Bi1 Ge1 Sb1 Te4, 2D slab, uniaxial Δa/a<sub>0</sub> = +1.5%, with a the shortest lattice vector | GGA-PBE | IP: 5.10 eV
mercuric sulfide (P6$_3$mc) | Stillinger-Weber (force field) | V/N: 25.1 Å³ per atom [measured: HgS (F-43m): volume = 25.05 Å³/atom (diffraction)]
HfFeLi$_2$F$_8$ (I-4) | PBE+U | maximum local spin moment: 3.800 Bohr magnetons
kagome Sn$_6$Mn$_6$Lu, (0001) plane strained biaxially by +2% | DFT-LDA | magnetic moment per atom: 0.91 μB/atom
SiO2 (Cmce), +0.5% uniaxial strain along [010] | HSE06@PBE | computed lowest direct bandgap: 7.190 eV [measured: unstrained SiO2 (P42/mnm): optical gap = 8.75 eV (single crystal, 290 K, optical absorption threshold)]
Fe2P-type barium iodide | PET-OMat-S (machine-learned potential) | V/N: 43.6 Å³ per atom [measured: BaI2 (Pnma): volume = 42.18 Å³/atom (diffraction)]
RePtSe$_4$ (P3m1) | GGA-PBEsol | magnetic moment per atom: 0.15 μB/atom
NiHfSi$_2$ (Pmma), under 3 GPa | GGA-PBE | electronic density of states near the Fermi level (within about 0.2 eV): 0.444 states/eV per atom